DFT results

Crystal	Symmetry	Case	expt.	Theory	Remark	Result
La2IrO5	I4/m	at 10 GPa	-	PET-OMAD-S (machine-learned potential)	-	volume 13.7 Å³/atom
Rb4HfSe4	I-42m	+1.5% biaxial strain in the (001) plane	-	r²SCAN	-	volume 50.7 Å³/atom
Cu₂NiSn	R3m, rhombohedral	P = 7.5 GPa	Cu2NiSn (Fm-3m) at ambient pressure: volume = 13.26 Å³/atom (diffraction)	PET-OMat-S (machine-learned potential)	-	volume 13.2 Å³/atom
Pb₄ZnS₄Se	R3m, rhombohedral	-	-	SevenNet-0 (machine-learned potential)	-	formation energy per atom -0.48 eV per atom
Rh₂Al₂Si	P3̄m1, trigonal	-	-	mBEEF	-	D(E) averaged from about 0.2 eV below to about 0.2 eV above E_F 0.374 states/eV per atom
MnFe₂Si₃	Cmmm, orthorhombic	-	-	RPA@PBEsol	doubtful: it includes the strain energy of another functional's geometry	formation energy per atom -0.20 eV per atom
AuMgBi	P3m1	-	-	MACE-MPA-0 (machine-learned potential)	-	formation energy per atom -0.19 eV per atom
SrLaAgZn	Pm, monoclinic	50% unlike-species pairs, Pm ordering	-	PET-MAD-S 1.6 (machine-learned potential)	-	volume 29.3 Å³/atom
HfSe3	P21/m	-1% biaxial strain in the (001) plane	HfSe3 (P21/m): a = 5.379 Å (295 K, powder X-ray diffraction, on the paper's own axes)	r²SCAN+D3(BJ)	-	a-axis lattice constant 5.338 angstrom; unit-cell parameter b 3.679 angstrom; c 9.483 angstrom; density ρ 7.473 g cm⁻³; mean nearest-neighbour distance 2.526 angstrom; min. Hf–1NN distance 2.697 angstrom
Ag6Cu	R-3	-	-	EAM (force field)	-	isotropic shear modulus μ (Hill approximation) 33.77 GPa; aggregate Young's modulus Y (VRH) 92.15 GPa; c11 171.5 GPa; c12 90.49 GPa; c13 78.46 GPa; c33 182.1 GPa
PuCo3C	Pm-3m	-	-	PBEsol+SOC	doubtful	D(E) averaged from about 0.2 eV below to about 0.2 eV above E_F 2.293 states/eV per atom; largest atomic spin magnetic moment 0.015 Bohr magnetons
Pb₂SnS₃	Immm, orthorhombic	initial space group: Immm	-	GGA-PBEsol	-	incompressibility 60 GPa
K₂PdCd₂Cl₈	C2/m, monoclinic	-	-	r²SCANh	-	calculated E_g^dir 3.013 eV
Ti2Ni4ZnAl	P-3m1	-	-	HSE	without LO-TO splitting	top zone-centre optical mode 382 cm-1
Fe₃Co₃Pt₂Ni₂	P4mm, tetragonal	-	-	GGA-PBEsol	-	formation energy per atom -0.04 eV per atom
Pb5S2SeTe2	I4mm	+1.6% biaxial strain in the (110) plane	-	r²SCAN	-	m_e* 1.33 m₀